Calculated properties

SrZnO2 in R-3m / HSE06 / computed bandgap energy: 3.80 eV [observed: SrZnO2 (Pnma): band gap 3.95 eV (nanostructure, optical absorption edge)]
LiFeCl4 in Cmmm / LDA (remark: doubtful: the gap is so narrow that the bands may be crossed or inverted) / computed bandgap energy: 0.12 eV
MgZnTe2 in P-4m2, -2.25% biaxial strain in the (001) plane / DD-RSH-CAM / computed bandgap energy: 3.04 eV
LiNb3O8 in Cm, at 2 GPa / DD-RSH-CAM / computed bandgap energy: 5.04 eV [observed: LiNb3O8 (P21/c) at ambient pressure: band gap 3.89 eV (powder, optical absorption edge)]
HfZrTi2Nb2N6 in Amm2, no. 38 / HSE12s / computed bandgap energy: 0.00 eV
ScAgSSe in Cm, no. 8, biaxially strained by -3% in the (010) plane / optPBE-vdW / computed bandgap energy: 0.86 eV
NaClF2 in P6_3/mmc, no. 194 / PBEsol / computed bandgap energy: 2.35 eV
cuprous cyanide in P6mm, no. 183, lattice parameters set to AuCN values / sX-LDA / computed bandgap energy: 3.23 eV
TiNb2Co6Ga3 in Immm, no. 71 / r²SCAN+rVV10 / computed bandgap energy: 0.00 eV
VS2 in R-3m, on the lattice of TaS2 / PBEsol+DMFT / computed bandgap energy: 0.00 eV
Y2In3Ga3Sb8 in P3m1, no. 156 / r2SCAN / computed bandgap energy: 0.00 eV
2H-YCuO2 in P63/mmc, +3.6% shear strain between [11-20] and [1-100] / LDA / computed bandgap energy: 2.57 eV [observed: unstrained YCuO2 (phase not stated): optical gap 3.5 eV]
LaPtCu4 in P-6m2, no. 187, lattice parameters set to SrPtCu4 values / HISS+SOC / computed bandgap energy: 0.00 eV
MgIn4As4Se in R3m, no. 160 / LDA / computed bandgap energy: 0.00 eV
rock-salt lanthanum monoxide in Fm-3m, no. 225, biaxially strained by -3% in the (001) plane / HISS+SOC / computed bandgap energy: 0.00 eV [observed: unstrained LaO (NaCl type, Fm-3m): band gap 0 eV (metallic, no gap)]
AgSnGaF6 in P312, -2% biaxial strain in the (11-20) plane / r2SCAN / computed bandgap energy: 3.02 eV